Formula & Symmetry & Case & Functional & Remark & Result & expt. \\
\hline
Ge$_2$As$_2$Te$_5$ & P-3m1 & $\mathrm{Nb_{As}}$ center, 1 in 8 & r2SCAN50 & doubtful & calculated largest E$_g$ near the Fermi energy 1.194 eV; calculated ε(lowest unoccupied) − ε(highest occupied) 1.194 eV & - \\
Mg$_2$Ir$_2$Al & Immm & (010) surface, 11.1 Å film & v2-sregTM & - & work function Φ 3.9 eV & - \\
Rb2NiCl5 & I4mm & (100) surface, 17.6 Å film & HISS & - & largest on-site spin moment 1.064 μ_B & - \\
stannite Cu$_2$ZnGeSe$_4$ & - & $\mathrm{Sb_{Se}}$ center, 1 in 16 & PET-OMat-S (machine-learned potential) & - & substitutional energy 1.3 eV & - \\
MnBe3Se4 & P-43m & - & PBEsol & not the ground state & speed of sound (longitudinal, polycrystalline) 5.121 km/s; polycrystalline transverse sound velocity 2.732 km/s; elastic-constant Debye temperature T$_D$ 342.6 K; directionally averaged hole effective mass (harmonic mean) 0.696 mₑ & - \\
SnSbAs$_2$ & R3m & $\mathrm{Cd_{Sb}}$ center, 1 in 7 & rVV10 & doubtful: the average over energy may be far from the value at the Fermi level itself, and can even change the other way & DOS within ~0.4 eV of E$_F$ 0.460 states/eV per atom & - \\
Ba$_3$SSe$_2$ & P-3m1 & - & HSE06 & - & calculated largest E$_g$ near the Fermi energy 2.915 eV; calculated ε(lowest unoccupied) − ε(highest occupied) 2.915 eV & - \\
SrFe$_2$P$_2$ & I4/mmm & (101) surface, 10.7 Å film & PBEsol & - & net magnetization 0.3 μB/atom & - \\
NaAgPbSe$_2$ & P2/c & - & SevenNet-l3i5 (machine-learned potential) & - & enthalpy of formation -0.5 eV per atom & - \\
A15 Nb$_3$Ge & Pm-3n & - & WC & - & DOS within ~0.4 eV of E$_F$ 1.117 states/eV per atom & - \\
nadorite (PbSbO$_2$Cl) & - & - & HSE06 & - & ρ 6.911 g/cm^3; mean distance to the closest neighbouring atom 2.389 Å; unit-cell parameter a 5.635 Å; b 12.42 Å; cell parameter along the c axis 5.443 Å; average distance d$_{avg}$ from Cl to the 20 nearest atoms 3.599 Å & density 7.02 g/cm³ (nadorite), a = 5.603, b = 12.245, c = 5.448 Å (on the paper's own axes) \\
Mn$_3$Co$_2$Pt$_2$Ni$_5$ & Pm & $\mathrm{Co_{Mn}}$[0] center (next to 4 Co, 4 Ni and 4 Pt), 24-atom cell, from the pure elements & optPBE-vdW & doubtful: it includes the strain energy of another functional's geometry & E$_f$ 0.3 eV & - \\
YNi$_2$GeP & I4mm & $\mathrm{Si_{Ge}}$ center, 1 in 5 & HSE06 & - & substitutional energy -0.5 eV & - \\
K$_3$ScH$_5$F & P1 & - & r2SCAN+rVV10 & - & calculated electronic band gap 3.5 eV & - \\
Sr$_2$IrNiO$_6$ & I4/m & (100) surface, 10.9 Å film & r²SCAN & doubtful: the gap is so narrow that the bands may be crossed or inverted & calculated electronic band gap 0.1 eV & - \\
AlIn$_2$B$_3$P$_3$Sb$_3$ & P31m & - & PBEsol & - & directionally averaged hole effective mass (harmonic mean) 0.241 mₑ; polycrystalline shear modulus in the Voigt-Reuss-Hill approximation 51.02 GPa; E$_{VRH}$ 126.7 GPa; highest phonon frequency at q = 0 for the cell used in the calculation 657.5 1/cm; E$_{mix}$ (ref. InBPSb and AlBPSb, both P3m1) -5.293 meV/atom; Poisson's ratio (Hill) 0.242 & - \\